Task: estimate the SCAN result for Mg4S3Te (Pm) (+2.25% uniaxial strain along [010], other dimensions held).
Answer: computed energy band gap 2.67 eV

Q: What does HSEsol give for Sn2Sb2O5 (P-3m1) (on the lattice of Ge2Sb2O5)?
A: The computed energy band gap is 0.00 eV.

Task: estimate the PW91 result for BaNCTeCl (P21/m).
Answer: computed energy band gap 2.73 eV

Task: estimate the DFT-PBE result for an ultrathin sheet of Ta2SiSe2.
Answer: computed energy band gap 0.00 eV

Task: estimate the rSCAN result for α-GaF3.
Answer: computed energy band gap 5.91 eV
In experiments on GaF3 (R-3c), the band gap is 9.8 eV.

Q: What does rev-vdW-DF2 give for PtHfSe4 (P2/m) (remark: doubtful: the gap is so narrow that the bands may be crossed or inverted)?
A: The computed energy band gap is 0.13 eV.

Q: What does GW (G₀W₀@PBE) give for cubic perovskite ScLaO3 (Pm-3m)?
A: The computed energy band gap is 3.83 eV.
In experiments on ScLaO3 (Pnma), the band gap is 6.0 eV (onset of optical conductivity).

Task: estimate the PBE+D3(BJ) result for Ca3AsSb (Pm-3m).
Answer: computed energy band gap 0.50 eV

Q: What does r2SCAN+rVV10 give for AsVO4 (Cmcm)?
A: The computed energy band gap is 0.69 eV.

Task: estimate the DFT (LDA) result for CdHgS2 (P63mc) (+0.75% shear strain between [0001] and [11-20]) (remark: doubtful: the gap is so narrow that the bands may be crossed or inverted).
Answer: computed energy band gap 0.02 eV

Task: estimate the PBEsol+D3(BJ) result for SnZnAg2S4 (I-42m) (+2.4% biaxial strain in the (100) plane, other dimensions held).
Answer: computed energy band gap 0.18 eV

Task: estimate the LAK result for CuAuLi (Imma).
Answer: computed energy band gap 0.00 eV

Task: estimate the GFN1-xTB (tight binding) result for CGeSi10 (Cm).
Answer: computed energy band gap 0.00 eV

Q: What does DFT (LDA) give for W2S3Se (P3m1)?
A: The computed energy band gap is 0.86 eV.

Task: estimate the LAK result for BiGaCu6 (P-6m2).
Answer: computed energy band gap 0.00 eV

Task: estimate the vdW-DF-cx result for GeSi2N4 (Pm) (+2% biaxial strain in the (001) plane).
Answer: computed energy band gap 3.04 eV